First-principles data

DFT (PBEsol) gives a 2D sheet of InSe (indium(II) selenide) a calculated lowest direct band-gap energy E_dir of 1.458 eV. DFT (PBE) gives Ni2LaGe2 (I4/mmm, no. 139) an electronic density of states near the Fermi level (within about 0.2 eV) of 0.797 states/eV per atom. PET-OMAD-S (machine-learned potential) predicts that VZrC2 (P4/mmm, no. 123) has a lowest zone-center optical phonon frequency (negative if imaginary) of 228.9 cm⁻¹. r2SCAN meta-GGA predicts that a sheet of TiSSe (on the lattice of ZrSSe) has a calculated lowest direct band-gap energy E_dir of 0.534 eV. DFT (PBEsol) predicts that VCaSrO4 (I4mm, no. 107) (uniaxially strained by -0.8% along [001]) has a mean atomic volume of 12.2 Å^3/atom. DFT-LDA predicts that Cd2CuO2Cl2 (I4/mmm) has a mean atomic volume of 14.4 Å^3/atom. DFT (PBE) predicts that CuNaClI (R3m, no. 160) (at a pressure of 2 GPa) (remark: doubtful) has a mean distance between the copper site and the 6 closest atoms of 2.810 Å. DFT (PBE) predicts that Si2GeP4 (P2_1/m, no. 11) has an enthalpy of formation of 0.13 eV/atom. DFT-LDA predicts that Ag2SiTeO6 (R3, no. 146) (+3.6% biaxial strain parallel to (0001)) has a calculated band gap of 0.00 eV. GLLB-SC gives a 2D sheet of MoO3 (molybdic oxide) (+2.25% equibiaxial in-plane strain) a calculated lowest direct band-gap energy E_dir of 4.506 eV. PET-OMAD-S+D3(BJ) (machine-learned potential) predicts that HfZrO4 (hafnium zirconate) (Pmmn, no. 59) (+2% biaxial strain parallel to (001)) has a strain-induced change in total energy of 14.85 meV/atom and an average in-plane stress (tensile positive) of 10.75 GPa. Measurements on unstrained Ni4B3 (Pnma) find a volume of 8.36 Å³/atom (diffraction). PET-OMAD-S (machine-learned potential) predicts that Ni4B3 (Pnma, no. 62) (+0.8% biaxial strain parallel to (010)) has a mean atomic volume of 8.2 Å^3/atom. DFT (PBEsol) predicts that InSc3N4 (C2/c, no. 15) has a mean atomic volume of 11.5 Å^3/atom. GFN1-xTB (tight binding) gives Pb3SeTe2 (C2/m, no. 12) (C2/m-type ordering) a mean atomic volume of 28.6 Å^3/atom. DFT (PBEsol) gives GeSiCSn (Pmn2_1, no. 31) (uniaxially strained by +2% along [001]) a maximum distance from C to its first-shell neighbors of 1.882 Å and an average transverse strain of -0.576 %. SevenNet-l3i5 (machine-learned potential) predicts that Mo2WN3 (P-6m2, no. 187) (uniaxially strained by -3% along [0001], zero transverse strain) has a strain-induced change in total energy of 18.53 meV/atom and an axial stress under uniaxial loading (tensile positive) of -19.87 GPa. Measurements on AlFe2B2 (Cmmm) find an ordered moment of 1.3 μB (for Fe, 8 K, neutron powder diffraction). r2SCAN meta-GGA predicts that AlFe2B2 (Cmmm, no. 65) has an electronic density of states near the Fermi level (within about 0.2 eV) of 0.144 states/eV per atom, a near-EF spin polarization of 64.79 % and a maximum spin magnetic moment on a single atom of 1.613 μ_B. When GaInP2 (phase not stated) is measured, the band gap is 1.83 eV (p-type). HSE06@PBE gives CuAu-type GaInP2 a calculated band gap of 1.48 eV. When Ni3Al (Pm-3m) is measured, the bulk modulus is 174 GPa. DFT (PBEsol) predicts that L12 trinickel aluminide has a compression modulus of 203 GPa. PET-MAD-S 1.6 (machine-learned potential) gives Sr3GeSe4 (Pm-3m, no. 221) a lowest zone-center optical phonon frequency (negative if imaginary) of -151.5 cm⁻¹. DFT (PBEsol) gives CoRuMoW (Pmmm, no. 47) (in the unit cell of NbMoRuCo) an electronic density of states near the Fermi level (within about 0.2 eV) of 0.821 states/eV per atom, an average Fermi velocity of 5.134 10⁵ m/s and a maximum spin magnetic moment on a single atom of 0.000 μ_B. DFT-LDA predicts that MnCdSeTe (Cm, no. 8) (uniaxially strained by -0.75% along [100]) has a calculated band gap of 0.47 eV. PBE+D3(BJ) predicts that MnC2O6 (P2_1/c, no. 14) ((001) in-plane biaxial strain of +2.4%, no out-of-plane cell relaxation) has a maximum spin magnetic moment on a single atom of 2.907 μ_B, a strain-induced change in total energy of 1.010 meV/atom and an average in-plane stress (tensile positive) of 0.886 GPa. DFT (PBEsol) gives CaSc2Sn2 (P4mm) an a of 4.946 Å, a lattice parameter c of 6.953 Å, a mass per unit volume of 3.587 g/cm3, an average distance from each atom to its closest neighbor of 2.878 Å, a shortest Sn nearest-neighbour distance of 2.789 Å and a maximum distance from Sn to its first-shell neighbors of 3.062 Å.